Computed values

[PBE0] ordered GaSe0.75S0.25 (P3m1, No. 156), Si_Ga (site 3 of 4), 25% Si doping: theoretical electronic gap between occupied and empty levels = 0.000 eV
[DFT-r2SCAN] Co7Zr4Si6 (Im-3m, No. 229), W_Zr, 1 out of 8: substitution energy E_sub = 2.45 eV
[DFT-PBE] AuAg9Bi2 (Cmmm): N(E) within ~0.4 eV of EF = 0.301 states/eV per atom
[DFT-PBEsol] ordered Ga0.5Al0.5P0.5Sb0.5 (R3m, No. 160), Ge_Sb, 14.3% Ge doping: unit-cell parameter a = 4.052 angstrom, unit-cell edge length c = 20.28 angstrom, ⟨d⟩ from the doped site to its 4 NNs = 2.420 angstrom, per-atom volume change ΔV/V0 = -2.130 %
[DFT-r2SCAN] C15 Zn2Hf, neutral B_i, calculated in a cell of 24 atoms: displacement d_max of the most displaced host atom = 0.530 angstrom
[PBE+D3(BJ)] H2ZnO2 (P-3m1), sheet, 1 layer: theoretical band gap = 2.32 eV
[PBE+D4] In5Ga3Se5S3 (P1), neutral Se-on-In antisite (site 5 of 5), 32-atom cell: total spin moment per cell = 1 Bohr magnetons, highest spin magnetic moment among all atomic sites = 0.560 Bohr magnetons
[DFT-PBEsol] ordered Sn0.75Ge0.25 (I-42d, No. 122): E_f = 0.03 eV per atom
[PBE0@PBE] ordered Hf0.5Zr0.5O2 (010) (Pc, No. 7), t_film = 10.5 Å: VBM depth below vacuum = 8.82 eV
[PBE+D3(BJ)] 3C-GaP (110), t_film = 3.9 Å: VBM depth below vacuum = 5.58 eV; vs lab value: ionisation energy 6.01 eV ((110) face)
[DFT-r2SCAN] AgYMg (P-62m, No. 189): E_f = -0.30 eV per atom
[DFT-PBEsol] wurtzite GaAs: average volume per atom = 22.6 Å³ per atom; vs lab value: GaAs (F-43m): volume 22.59 Å³/atom (diffraction)